Computed values

SrW6O18 (P6/mmm) was studied in DFT (PBEsol), where its density of states within about 0.4 eV of the Fermi energy equals 0.173 states/eV per atom.
Within DFT (PBEsol), GaAl3O6 (No. 148) (ε_biax = +2% in the (0001) plane) is found to have a strain energy of 11.04 meV per atom and an average in-plane stress (tensile positive) of 9.441 GPa.
L10 MgIn (ε_biax = +2% in the (110) plane) was studied in PET-OMat-S (machine-learned potential) (remark: doubtful: it relaxed to a cell whose proportions differ from the given one's by over 8%; without LO-TO splitting), where its top zone-centre optical mode equals 180 cm^-1.
Within DFT (PBEsol), Sr2HfTiO6 (No. 25) (ε_biax = -3% in the (001) plane) is found to have a strain energy of 23.76 meV per atom and an average in-plane stress (tensile positive) of -8.929 GPa.
In experiments on unstrained CsI (B2 (CsCl-type), Pm-3m), the band gap is 6.3 eV. Within GW (G0W0@PBEsol), cesium iodide (CsI) (No. 221) (keeping the TlI lattice) is found to have a computed Eg (direct) of 5.539 eV.
Experiment gives CuTaS3 (Pnma) an optical gap of 1.0 eV (roughly, at an unstated temperature, by diffuse reflectance, on a powder). Within rSCAN, CuTaS3 (No. 62) (ε_biax = +2% in the (001) plane) is found to have a computed band gap Eg of 0.66 eV.
A sheet of SnGeSe2 (+3.6% biaxial strain in its plane) was studied in HSEsol, where its computed band gap Eg equals 1.73 eV.
Within r2SCAN meta-GGA, LaTiNO2 (Pmma) (at 15 GPa) is found to have a harmonic mean of the directional hole effective masses of 0.477 m_0.
Within DFT (PBE), Cd3Zn3S4Se2 (No. 156) (ε_biax = -1% in the (0001) plane) is found to have an atomic volume of 23.9 Å3/atom.
Experiment gives Al3Ni2 (P-3m1) a formation enthalpy of -282.42 kJ/mol, or -0.58542 eV/atom (298 K). δ-Al3Ni2 (No. 164) was studied in r2SCAN+rVV10 (remark: doubtful: it includes the strain energy of another functional's geometry), where its ΔHf equals -0.63 eV per atom.
As measured, WO2 (P21/c) has a volume of 11.09 Å³/atom (diffraction). Within PET-OMAD-S (machine-learned potential), WO2 (Pa-3) is found to have an atomic volume of 10.1 Å3/atom.
HfZr5N6 (P-6m2) was studied in PET-OMat-S (machine-learned potential), where its G_VRH equals 141.0 GPa, its isotropic Young's modulus in the Voigt–Reuss–Hill (VRH) scheme equals 352.0 GPa, its stiffness matrix element C11 equals 445.0 GPa, its stiffness matrix element C12 equals 139.1 GPa, its stiffness matrix element C13 equals 113.1 GPa and its stiffness matrix element C33 equals 476.8 GPa.